rev-vdW-DF2 predicts that a S atom occupying an O lattice site (next to 2 Ge and 1 Ti) in HfTiGe₂O₈ [Pmmm, orthorhombic] (substituted fraction x = 1/32) has a calculated largest gap near EF of 1.281 eV and a calculated gap between the highest occupied and lowest unoccupied levels of 1.281 eV.
vdW-DF2 gives the (100) surface plane of scandium indium nitride (Sc₂InN₃) [P4/nmm, tetragonal] (9.6 Å thick film) a VBM depth below vacuum of 3.69 eV.
r2SCAN+D3(BJ) gives InGa₅Te₄S₂ [Cm, monoclinic] an effective mass of electrons of 0.39 m0.
r2SCAN gives the (112̄0) surface plane of indium cobalt nickel antimonide (In₂CoNiSb₂) [R3m, rhombohedral] (4.3 Å thick film) a surface energy σ of 0.84 J/m2.
HSE06 gives a neutral La vacancy (site 3 of 3) in SrLa3Au4 [P4/mmm] (32-atom cell, from the pure elements) (remark: doubtful: it includes the strain energy of another functional's geometry) a ΔEf of 1.91 eV.
PBEsol gives a neutral Zr vacancy defect (12-fold site) in hafnium zirconium oxide (Hf₃ZrO) [P1, triclinic] (supercell size: 30 atoms) a DOS within ~0.4 eV of EF of 0.657 states/eV per atom.
PBEsol gives the (100) surface plane of NdOBr [P4/nmm, tetragonal] (4.0 Å thick film) a VBM depth below vacuum of 4.93 eV.
r2SCAN+rVV10 predicts that tungsten rhenium sulfide (WReS₄) [Pmmn, orthorhombic] has a DOS within ~0.4 eV of EF of 0.387 states/eV per atom.
SevenNet-0 (machine-learned potential) predicts that a Mg atom occupying a Fe lattice site in cobalt iron silicide (Co₂FeSi) [Fm3̄m, cubic] (substituted fraction x = 1/8) has a substitutional energy of 0.35 eV.
N12 predicts that Mn₂IrRh₂PtGa₂ [P4̄m2, tetragonal] has a net spin moment of 1.11 Bohr magnetons per atom.
LDA predicts that the (112̄0) surface plane of titanium niobium molybdenum carbide (Ti₂NbMoC₄) [R3̄m, rhombohedral] (6.1 Å thick film) (remark: doubtful: it includes the strain energy of another functional's geometry) has a surface energy σ of 3.71 J/m2.
vdW-DF3-opt2 gives lanthanum antimonide (La₂Sb) [Pnma, orthorhombic] (remark: doubtful: it includes the strain energy of another functional's geometry) an E_form of -0.85 eV atom⁻¹. In the lab, La2Sb (I4/mmm) shows a formation enthalpy of -293.8 kJ/mol (300 K, direct-reaction isoperibol calorimetry).